We ran r²SCAN on tetragonal ZrCrGe (I4/mmm, No. 139) (remark: doubtful: the cells may be in different spin or electronic states, so their differences needn't come from the stated change) and found that its lattice constant a is 3.755 Å, its lattice constant c is 13.85 Å, its density is 7.343 g/cm³, its mean distance to the nearest neighbour is 2.606 Å and its mean distance from Cr to its 8 nearest neighbours is 2.602 Å. When Hf6NiSb2 (P-62m) (on the lattice of Hf6NiGa2) is calculated with BEEF-vdW, the density of states within about 0.2 eV of the Fermi level is 0.565 states/eV per atom. We ran SG4 on TiTaMo6 (Amm2) and found that its volume is 15.6 Å³/atom. When Be2Zn2SeTe3 (Cm) is calculated with PET-MAD-S 1.6 (machine-learned potential) (remark: without LO-TO splitting), the top optical phonon is 484 cm-1. When tetragonal ordered Rb0.5K0.5AgSe (P4mm, No. 99) is calculated with PET-MAD-S 1.6 (machine-learned potential), the volume is 27.4 Å³/atom. When Heusler LaAg2In is calculated with GGA-PBEsol, the density is 8.693 g/cm³, the mean distance to the nearest neighbour is 3.077 Å, the lattice constant a is 7.105 Å and the mean distance from the La site to its 8 nearest neighbours is 3.077 Å. Experimentally, it has a = 7.156 Å (diffraction). We ran rev-vdW-DF2 on monoclinic SnCl4 (tin tetrachloride) (C2/c, No. 15) (at 3 GPa) and found that its calculated band gap is 2.48 eV. We ran r²SCAN on trigonal Ti4V2C3 (P31m, No. 157) and found that its density is 4.957 g/cm³, its mean distance to the nearest neighbour is 2.055 Å, its lattice constant a is 5.178 Å, its lattice constant c is 4.751 Å and its mean distance from the Ti site to its 3 nearest neighbours is 2.115 Å. When tetragonal TiZr2Si2 (P4/mbm, No. 127) is calculated with GGA-PBEsol, the elastic constant C33 is 218.4 GPa, the elastic constant C44 is 128.1 GPa, the Poisson's ratio (Hill average) is 0.225, the longitudinal speed of sound in a polycrystal is 7.106 km/s, the transverse speed of sound in a polycrystal is 4.232 km/s and the elastic Debye temperature is 539.8 K. When tetragonal MgMoAu2 (P4/mmm, No. 123) is calculated with GGA-PBEsol, the lowest optical phonon at the zone centre (negative if imaginary) is 76.79 cm⁻¹. When tetragonal Ru2Al3 (I4/mmm, No. 139) (-4.5% biaxial strain in the (110) plane) is calculated with revTPSS, the volume is 12.6 Å³/atom. When trigonal Th2N2Se (P-3m1, No. 164) (-1% uniaxial strain along [1-100]) is calculated with r²SCAN, the static permittivity is 21.4. When rhombohedral Zn3MoO6 (R-3, No. 148) is calculated with DFT-LDA (remark: doubtful: it includes the strain energy of another functional's geometry), the energy of formation is -1.86 eV/atom. We ran r²SCAN on rhombohedral KIrS2 (R3m, No. 160) (-1.5% uniaxial strain along [0001]) and found that its lowest optical phonon at the zone centre (negative if imaginary) is 111.6 cm⁻¹. When tetragonal YV2Ga2 (I4/mmm, No. 139) (at 20 GPa) is calculated with r²SCAN, the density of states within about 0.2 eV of the Fermi level is 0.818 states/eV per atom. We ran r²SCAN+SOC on cubic IrRu7 (Fm-3m, No. 225) and found that its density of states within about 0.2 eV of the Fermi level is 0.955 states/eV per atom. When orthorhombic K2Li2ZrSe4 (C222, No. 21) is calculated with PET-OMAD-S (machine-learned potential), the energy of formation is -1.26 eV/atom. When orthorhombic Ca2MgTe2S (Immm, No. 71) is calculated with optB88-vdW, the calculated smallest direct gap is 2.008 eV. We ran r²SCAN on triclinic Ca4RuN4 (P-1, No. 2) and found that its volume is 15.2 Å³/atom. When monoclinic HfPbGe2O8 (C2/m, No. 12) is calculated with r²SCAN, the mean electron mass is 0.30 m_e. We ran PET-MAD-S 1.6 (machine-learned potential) on trigonal ordered In0.5Al0.5P0.25As0.75 (P3m1, No. 156) (-1.2% biaxial strain in the (10-10) plane) (remark: without LO-TO splitting) and found that its top optical phonon is 435 cm-1. We ran r²SCAN on tetragonal YPd6Al (P4/mmm, No. 123) and found that its volume is 15.9 Å³/atom. We ran mBJ on tetragonal AgAuCdSiS4 (I-4, No. 82) and found that its calculated smallest direct gap is 1.692 eV. When AuAlS2 (P2/c) is calculated with PET-OMat-S+D3(BJ) (machine-learned potential), the energy of formation is -0.77 eV/atom. When Mn2OsSn (F-43m) is calculated with GGA-PBEsol (remark: doubtful), the energy of formation is 0.18 eV/atom. When rhombohedral CoNi3 (R-3m, No. 166) (+2.4% biaxial strain in the (0001) plane, other dimensions held) is calculated with EAM (force field) (remark: without LO-TO splitting), the top optical phonon is 297 cm-1. When trigonal Sr3NbSn2O9 (P-3m1, No. 164) is calculated with r²SCAN (remark: without LO-TO splitting), the top optical phonon is 783 cm-1. When cubic Rb2PdAuF6 (Fm-3m, No. 225) is calculated with DFT-LDA (remark: doubtful: a missing or small moment may come from starting with too little spin, or none), the density of states within about 0.2 eV of the Fermi level is 0.289 states/eV per atom. We ran PET-OMAD-S (machine-learned potential) on tetragonal AlB4P4Sb (I-4, No. 82) and found that its bulk modulus is 130 GPa. When monoclinic SrGe2Br6 (C2/m, No. 12) is calculated with DFT-LDA (remark: doubtful: it includes the strain energy of another functional's geometry), the energy of formation is -1.35 eV/atom. When W2RhAl (I4/mmm) is calculated with MACE-MPA-0 (machine-learned potential), the energy of formation is -0.16 eV/atom. When tetragonal ZrAu5P (P4/mmm, No. 123) is calculated with vdW-DF3-opt2, the volume is 18.7 Å³/atom.